Calculated properties

GeInN2Ti4 [No. 187] by PET-MAD-S 1.6 (machine-learned potential) (remark: without LO-TO splitting) -> highest optical phonon frequency at Γ 565 1/cm
Ba2In3GaO8 [P3] by DFT (r2SCAN) -> conduction-band effective mass 0.33 m₀
InNi3 [No. 194], spins alternating (0001) planes by DFT-PBEsol -> volume 12 Å³/atom
Nb2Se8VW [No. 25] by PBEsol+SOC (remark: doubtful) -> total magnetic moment per atom 0.1 μ_B/atom
Al3Cu2HfNiSc2 [No. 38] by PET-OMat-S (machine-learned potential) -> compression modulus 107 GPa
C12H12Cl4CuN2 [P-1] by BEEF-vdW -> total magnetic moment per atom 0.0 μ_B/atom
Cu3MoTi3 [No. 160] by BEEF-vdW -> density of states within about 0.2 eV of the Fermi energy 0.953 states/eV per atom
Sb3ScSe4Te2, two-dimensional (2D) nanosheet, +3% uniaxial strain in its plane, at right angles to a shortest lattice vector, other dimensions held by DFT (LDA) -> computed energy gap 0.8 eV
Ni3S4 [R-3m] by rev-vdW-DF2 -> volume 15 Å³/atom [experiment: Ni3S4 (Fd-3m): volume 15.10 Å³/atom (diffraction)]
Ag3Au2Y3 [No. 189], +1% uniaxial strain along [11-20] by SevenNet-l3i5 (machine-learned potential) -> strain energy 0.435 meV atom⁻¹, uniaxial stress (+ tensile, − compressive) 0.594 GPa
Ga2GeO5 [No. 58], at 20 GPa by GFN1-xTB (tight binding) -> volume 11 Å³/atom
HfTiNi2Si2 [R3m] by DFT (r2SCAN) -> heat of formation -0.8 eV atom⁻¹
F6IrY [No. 148] by DFT (r2SCAN) (remark: doubtful: it relaxed to a cell whose proportions differ from the given one's by over 8%) -> elastic stiffness constant C13 23.05 GPa, elastic stiffness constant C33 59.39 GPa, elastic stiffness constant C44 31.96 GPa, ν (Hill average) 0.199, polycrystalline longitudinal elastic wave velocity vl 2.752 km s⁻¹, transverse sound velocity vt of the polycrystalline aggregate 1.688 km s⁻¹
HfMo3N6W2 [No. 156] by DFT-PBEsol -> density of states within about 0.4 eV of the Fermi energy 0.390 states/eV per atom
Bi2PS [No. 166], on the lattice of Bi2AsS by DFT (r2SCAN) (remark: doubtful) -> density of states within about 0.2 eV of the Fermi energy 0.511 states/eV per atom
Cu2LuSi [No. 63], +2% biaxial strain in the (100) plane by DFT (r2SCAN) -> unit-cell edge length a 3.869 Å, lattice constant b 9.984 Å, lattice parameter c 6.558 Å, D_calc 8.656 g/cc, average nearest-neighbor distance ⟨dNN⟩ 2.537 Å, minimum distance from Lu to its nearest neighbors 2.851 Å
YF3 [P63/mmc] by hybrid DFT (HSE06) -> computed direct band gap 9.984 eV
CaGeMg [No. 189], +1.6% uniaxial strain along [0001] by PBE0 (remark: doubtful: the run may have ended in a false, metastable or unconverged electronic or spin state) -> computed direct band gap 0.295 eV, median optical excitation energy 2.593 eV
RuSn2 [I4/mcm], -2.4% uniaxial strain along [100] by DFT-PBEsol -> volume 19 Å³/atom [experiment: unstrained RuSn2 (I4/mcm): volume 19.37 Å³/atom (diffraction)]
Ca3Mo2O7 [No. 139] by TASK -> density of states within about 0.4 eV of the Fermi energy 0.368 states/eV per atom
Ni5GaAs [P4/mmm] by DFT (r2SCAN) -> volume 12 Å³/atom
CoF6Mn [No. 148] by DFT (r2SCAN) (remark: not the ground state) -> heat of formation -2.5 eV atom⁻¹
AgCo2 [No. 139] by DFT-PBEsol -> heat of formation 0.3 eV atom⁻¹
Cd3HgS4 [Amm2], +1.5% biaxial strain in the (010) plane, other dimensions held by PET-OMAD-S (machine-learned potential) -> strain energy 4.658 meV atom⁻¹, mean in-plane stress σ∥ (positive = tensile) 1.846 GPa